Calculated properties

| crystal | symmetry | system | method | remark | result | experiment |
|---|---|---|---|---|---|---|
| wurtzite MgO | P63mc | - | PW91 | - | electron band mass 0.35 m_0 | - |
| CaF2-type PtIn2 | - | in the unit cell of PtSn2 | DFT-PBE | - | frequency of the lowest Γ-point optical mode (negative values denote imaginary frequencies) 115.2 cm^-1 | - |
| Ge1 Pt1 Ru1 Si1 | Pm, no. 6 | - | SevenNet-l3i5 (machine-learned potential) | - | frequency of the lowest Γ-point optical mode (negative values denote imaginary frequencies) 54.33 cm^-1 | - |
| Na2Mn2AsSb | P4mm | +2.4% uniaxial strain along [110], other dimensions held | DFT-PBE | - | largest on-site spin moment 4.062 Bohr magnetons | - |
| hawleyite (cadmium sulfide) | - | - | GW (G₀W₀@PBE) | - | theoretical energy gap 1.93 eV | band gap = 2.41 eV (cubic) |
| C1 Ge1 Pb1 Te1 | R3m, no. 160 | - | rVV10 | without LO-TO splitting | highest-frequency Γ mode without LO–TO splitting 649 cm^-1 | - |
| ordered NaSbTe0.5Se1.5 | Pm, no. 6 | -2% isotropic strain within the (001) plane | DFT-PBEsol | doubtful | direction-averaged optical dielectric constant 13.46; zero-frequency electronic refractive index (directional average) 3.669 | - |
| Nb5N6 | P63/mcm | +1.5% biaxial strain in the (11-20) plane | DFT (LDA) | - | strain perpendicular to the (11-20) plane -1.000 % | - |
| lanthanum yttrium aluminum oxide LaYAl2O6 | P4/mmm, no. 123 | - | DFT-r2SCAN | - | electron band mass 0.51 m_0 | - |
| PdNi intermetallic | P-6m2, no. 187 | ferromagnetic (10-11) sheets with alternating magnetization | DFT-PBE | - | calculated density 10.23 g cm⁻³; average nearest-neighbor distance 2.601 Å | - |
| ordered In0.5Ga0.5N | R3m, no. 160 | - | DFT-HSE06 | - | theoretical smallest valence-to-conduction band gap at the same k-point 1.112 eV | In0.5Ga0.5N (alloy, wurtzite, P63mc): band gap = 1.75 eV (film, 295 K, optical absorption) |
| yttrium indium oxide | R3c, no. 161 | - | MACE-MPA-0 (machine-learned potential) | - | shear modulus (VRH average) 57.42 GPa; polycrystalline Young's modulus (Hill) 152.2 GPa; single-crystal elastic constant C11 244.7 GPa; single-crystal elastic constant C12 132.3 GPa; single-crystal elastic constant C13 97.38 GPa; single-crystal elastic constant C33 186.8 GPa | - |
| lanthanum bismuth aluminum oxide LaBiAl2O6 | I-42m, no. 121 | - | AM05 | - | electron band mass 0.30 m_0 | - |
| ZnScAlO4 | Imma | - | DFT (LDA) | doubtful: it includes the strain energy of another functional's geometry | heat of formation -3.06 eV per atom | - |
| stannite copper zinc silicon sulfide | - | - | rSCAN | - | hole eff. mass (directional harmonic avg.) 0.562 m_0 | - |
| rubidium thorium fluoride Rb2ThF6 | P-62m, no. 189 | - | DFT-PBEsol | - | K0 45 GPa | - |
| titanium molybdenum nitride Ti3MoN2 | Imm2, no. 44 | - | DFT (LDA) | doubtful: the average over energy may be far from the value at the Fermi level itself, and can even change the other way | D(E) averaged from about 0.2 eV below to about 0.2 eV above EF 0.723 states/eV per atom | - |
| C1 N1 Nb1 Zr1 | R3m, no. 160 | - | WC | doubtful: it includes the strain energy of another functional's geometry | heat of formation -1.21 eV per atom | - |
| vanadium niobium oxide VNbO4 | Cmmm, no. 65 | P = 4 GPa | PET-OMat-S (machine-learned potential) | - | cell volume per atom 11.4 A^3/atom | - |
| Al1 Sb1 Se2 Te1 | R3m, no. 160 | - | SevenNet-l3i5+D3(BJ) (machine-learned potential) | - | frequency of the lowest Γ-point optical mode (negative values denote imaginary frequencies) 50.71 cm^-1 | - |
| ordered NiGe0.5Si0.5 | Pmc2_1, no. 26 | - | MS2 | doubtful: it includes the strain energy of another functional's geometry | heat of formation -0.33 eV per atom | - |
| rock-salt CrN | Fm-3m | - | DFT-PBEsol | not the ground state | single-crystal elastic constant C12 105.8 GPa; single-crystal elastic constant C44 68.91 GPa; largest on-site spin moment 1.737 Bohr magnetons; Poisson's ratio (Hill) 0.303; polycrystalline longitudinal sound velocity 7.364 km s⁻¹; aggregate shear-wave velocity VS 3.917 km s⁻¹ | ordered moment = 2.4 μB (for Cr, in the orthorhombic phase below the Néel point, by neutron diffraction); CrN (Fm-3m): Poisson's ratio = 0.22 (film) |
| AgNi2Sn intermetallic | F-43m, no. 216 | - | MACE-MPA-0 (machine-learned potential) | - | heat of formation 0.10 eV per atom | - |
| high cristobalite (silica) | - | ε_[111] = +1.2%, uniaxial | HSE06@PBE | - | theoretical smallest valence-to-conduction band gap at the same k-point 7.115 eV | unstrained SiO2 (P42/mnm): optical gap = 8.75 eV (single crystal, 290 K, optical absorption threshold) |
| tin tungsten oxide SnWO5 | Pm, no. 6 | - | DFT-PBE | - | frequency of the lowest Γ-point optical mode (negative values denote imaginary frequencies) -121.2 cm^-1 | - |
| tantalum tungsten silicide TaWSi4 | Cmmm, no. 65 | - | MACE-MPA-0 (machine-learned potential) | - | cell volume per atom 13.9 A^3/atom | - |
| cadmium tin copper oxide CdSn3Cu2O6 | P4mm, no. 99 | - | PBE+D3 | doubtful | largest on-site spin moment 0.248 Bohr magnetons | - |
| NaBe2Ge2 | P4/nmm | - | WC | - | cell volume per atom 15.4 A^3/atom | - |
| LiAlNBr | R3m | - | PBE+D3(BJ) | - | heat of formation -0.31 eV per atom | - |
| Ge1 S1 Se1 | - | two-dimensional structure, +1.5% in-plane biaxial strain | DFT-HSE06 | - | theoretical smallest valence-to-conduction band gap at the same k-point 1.437 eV | - |
| barium tantalum titanium oxide Ba3TaTi2O9 | P4/mmm, no. 123 | -1% isotropic strain within the (001) plane | DFT-r2SCAN | - | D(E) averaged from about 0.4 eV below to about 0.4 eV above EF 0.189 states/eV per atom; strain energy per atom 3.336 meV per atom; half-trace of the in-plane stress tensor (compression negative) -3.850 GPa | - |
| Ca3Ni7C2 | P63/mmc | - | DFT-PBE | - | unit-cell edge length a 5.151 Å; length of lattice vector c 13.90 Å | - |